{"compound": "MnNi3S4", "space_group": "P-43m", "method": "GAM", "cell volume per atom [Å³ per atom]": 17.3}
{"compound": "tetragonal CoNi2Pd", "space_group": "P4/mmm, #123", "system": "under biaxial strain of +2% in the (001) plane", "method": "EAM (force field)", "cell volume per atom [Å³ per atom]": 12.2}
{"compound": "monoclinic TiZn2Al5", "space_group": "C2/m, #12", "system": "under biaxial strain of -2% in the (010) plane", "method": "MACE-MPA-0 (machine-learned potential)", "remark": "doubtful", "cell volume per atom [Å³ per atom]": 15.0}
{"compound": "monoclinic NaTiSe4", "space_group": "P2_1/c, #14", "system": "under biaxial strain of +2% in the (010) plane", "experimental value": "unstrained NaTiSe4 (P21/c): volume 23.86 Å³/atom (diffraction)", "method": "DFT (LDA)", "cell volume per atom [Å³ per atom]": 23.3}
{"compound": "tetragonal FeSn4", "space_group": "P4/mcc, #124", "method": "DFT-PBEsol", "cell volume per atom [Å³ per atom]": 22.0}
{"compound": "PdNi6Co3Sn2", "space_group": "P-3m1", "method": "DFT-r2SCAN", "cell volume per atom [Å³ per atom]": 12.7}
{"compound": "SbAlCl6", "space_group": "C2/m", "system": "-0.5% biaxial strain in the (010) plane", "method": "CHGNet 0.3.0+D3(BJ) (machine-learned potential)", "cell volume per atom [Å³ per atom]": 27.6}
{"compound": "cubic PdTaF6", "space_group": "Fm-3m, #225", "system": "external pressure of 2 GPa", "method": "SOGGA", "cell volume per atom [Å³ per atom]": 18.4}
{"compound": "tetragonal BaEuCu2Se2F2", "space_group": "P4mm, #99", "method": "DFT-PBEsol", "cell volume per atom [Å³ per atom]": 18.2}
{"compound": "B2 VRu", "space_group": "Pm-3m", "system": "+1.2% uniaxial strain along [111]", "experimental value": "unstrained VRu (Pm-3m): volume 13.37 Å³/atom (diffraction)", "method": "DFT-PBEsol", "cell volume per atom [Å³ per atom]": 13.2}
{"compound": "trigonal Ti2PtS6", "space_group": "P-3m1, #164", "method": "HSE06+D3(BJ)", "cell volume per atom [Å³ per atom]": 18.0}
{"compound": "Co4Ga3Pb", "space_group": "R-3m", "method": "DFT-PBEsol", "cell volume per atom [Å³ per atom]": 13.1}
{"compound": "C54 TiSi2", "experimental value": "volume 14.14 Å³/atom (diffraction)", "method": "DFT-PBEsol", "cell volume per atom [Å³ per atom]": 13.8}
{"compound": "Pb4HgTe5", "space_group": "I4/mmm", "system": "-1% biaxial strain in the (001) plane", "method": "PET-MAD-S 1.6 (machine-learned potential)", "cell volume per atom [Å³ per atom]": 33.4}
{"compound": "I", "space_group": "I4/mmm", "experimental value": "I (Cmce): volume 42.63 Å³/atom (diffraction)", "method": "vdW-DF3-opt1", "cell volume per atom [Å³ per atom]": 37.6}
{"compound": "rhombohedral Pb2Zn3S5", "space_group": "R3m, #160", "system": "external pressure of 4.5 GPa", "method": "DFT-r2SCAN", "cell volume per atom [Å³ per atom]": 22.9}